Computed values

RuCo2NiIrAl5 [Amm2, No. 38] by DFT (PBEsol) => N(E) within ~0.2 eV of EF 0.388 states/eV per atom, spin polarisation in the vicinity of the Fermi level 4.91 %, highest spin moment of any atom 0.079 μ_B
W2NbGe2 [P4/mbm, No. 127], on the lattice of Hf2NbGe2 by MS1 => N(E) within ~0.2 eV of EF 0.842 states/eV per atom
MoCo2Al3 [P4/mmm, No. 123] by DFT-LDA => N(E) within ~0.2 eV of EF 0.648 states/eV per atom
CrMn3Ni2 [Amm2], at 12 GPa by DFT (r2SCAN) => N(E) within ~0.2 eV of EF 1.188 states/eV per atom
AlTe [Fm-3m], on the lattice of InTe by hybrid DFT (HSE06) => N(E) within ~0.2 eV of EF 0.481 states/eV per atom, ⟨vF⟩ 9.285 10⁵ m/s
LiMgLa2Co2Si4 [C222, No. 21] by DFT (r2SCAN) (remark: doubtful: the run may have ended in a false, metastable or unconverged electronic or spin state) => N(E) within ~0.2 eV of EF 0.380 states/eV per atom, spin polarisation in the vicinity of the Fermi level -27.62 %, highest spin moment of any atom 1.715 μ_B
WFe2Ni5 [I4/mmm, No. 139] by SCAN+rVV10 => N(E) within ~0.2 eV of EF 0.631 states/eV per atom, spin polarisation in the vicinity of the Fermi level -50.73 %, highest spin moment of any atom 2.640 μ_B
RhFe7 [Fm-3m, No. 225] by r²SCAN+rVV10 => N(E) within ~0.2 eV of EF 0.794 states/eV per atom, spin polarisation in the vicinity of the Fermi level -63.75 %, highest spin moment of any atom 3.005 μ_B
SrAuSn3 [I4mm, No. 107] by optB88-vdW => N(E) within ~0.2 eV of EF 0.314 states/eV per atom
Cr2PdTe6 [P-31m, No. 162], at 2 GPa by vdW-DF2 => N(E) within ~0.2 eV of EF 0.407 states/eV per atom, spin polarisation in the vicinity of the Fermi level 33.25 %, highest spin moment of any atom 2.660 μ_B
Pd6Ag2B [Fm-3m, No. 225] by WC => N(E) within ~0.2 eV of EF 0.475 states/eV per atom
TiWNi2Al4 [Pmm2, No. 25] by DFT (PBEsol) => N(E) within ~0.2 eV of EF 0.616 states/eV per atom
AlPd3 [Pm-3m, No. 221] by hybrid DFT (HSE06) => N(E) within ~0.2 eV of EF 0.444 states/eV per atom, ⟨vF⟩ 5.783 10⁵ m/s
ZrMoS2Te2 [P-6m2, No. 187] by rev-vdW-DF2 => N(E) within ~0.2 eV of EF 0.579 states/eV per atom
ZrIr7 [Fm-3m, No. 225] by DFT-LDA => N(E) within ~0.2 eV of EF 0.706 states/eV per atom, Hill-averaged shear modulus GH 211.5 GPa, isotropic Young's modulus in the Voigt–Reuss–Hill (VRH) scheme 530.1 GPa, elastic tensor component C11 560.0 GPa, elastic tensor component C12 256.9 GPa, elastic tensor component C44 264.5 GPa
RuAl3 [P6_3/mmc, No. 194], +1% biaxial strain in the (11-20) plane by DFT (PBEsol) => N(E) within ~0.2 eV of EF 0.258 states/eV per atom, E(ε) − E(0) 2.473 meV atom⁻¹, average in-plane stress (σxx + σyy)/2 (tensile > 0) 2.638 GPa
Ag3In4Sn [P4mm, No. 99] by TPSS (remark: doubtful) => N(E) within ~0.2 eV of EF 0.361 states/eV per atom
La3Al2In4 [C2/m] by hybrid DFT (HSE06) => N(E) within ~0.2 eV of EF 0.342 states/eV per atom
Nb3InC [Cmcm, No. 63] by DFT (PBEsol) => N(E) within ~0.2 eV of EF 0.512 states/eV per atom
HfCo3 [Pm-3m, No. 221] by DFT (PBEsol) => N(E) within ~0.2 eV of EF 1.244 states/eV per atom, ⟨vF⟩ 2.409 10⁵ m/s, spin polarisation in the vicinity of the Fermi level -66.39 %, Hill-averaged shear modulus GH 83.89 GPa, isotropic Young's modulus in the Voigt–Reuss–Hill (VRH) scheme 221.2 GPa, elastic tensor component C11 272.0 GPa
FeCo2Si [P4/mmm, No. 123] by PBEsol+SOC => N(E) within ~0.2 eV of EF 0.796 states/eV per atom, highest spin moment of any atom 2.645 μ_B, max. abs. orbital moment on a single atom 0.064 μ_B; vs expt.: FeCo2Si (L2_1 full Heusler, Fm-3m): ordered moment 2.6 μB (for Fe, 300 K, XMCD at L2)
V4Ni [Fmmm, No. 69] by SOGGA => N(E) within ~0.2 eV of EF 1.387 states/eV per atom
Ru3Ni [Imm2, No. 44] by hybrid DFT (HSE06) => N(E) within ~0.2 eV of EF 0.658 states/eV per atom, ⟨vF⟩ 5.070 10⁵ m/s, Hill-averaged shear modulus GH 154.3 GPa, isotropic Young's modulus in the Voigt–Reuss–Hill (VRH) scheme 399.4 GPa, ν (Hill average) 0.294, polycrystalline longitudinal sound velocity 6.666 km s⁻¹
ScPt3Ge [P4mm, No. 99] by PBEsol+SOC => N(E) within ~0.2 eV of EF 0.392 states/eV per atom